First-principles data

AgCsTeO3 [P1, no. 1]; r2SCANh; computed band gap: 3.78 eV
K3RbSe2 [P42/mcm, no. 132]; hybrid DFT (HSE06); volume: 39.5 Å³/atom
Rb2AsTe3 [C2/m, no. 12]; r2SCAN+rVV10; computed band gap: 0.87 eV
MnBa2TeO6 [Fm-3m, no. 225]; DFT (r2SCAN); band gap of the r2SCAN run from which G0W0 starts: 1.02 eV
CuFeS2 [P41212]; DFT (r2SCAN); formation energy: -0.51 eV/atom; vs expt.: CuFeS2 (I-42d): formation enthalpy -194 kJ/mol (at 298.15 K, from equilibrium measurements)
Cu2O3 [R-3c, no. 167]; DFT (r2SCAN); computed band gap: 0.66 eV
Sn2Cu2Sr [P4/nmm, no. 129]; DFT (r2SCAN); volume: 22.1 Å³/atom
defect chalcopyrite Ga2CdSe4 [I-4, no. 82]; r2SCAN+rVV10; net magnetic moment: 0.00 μB/atom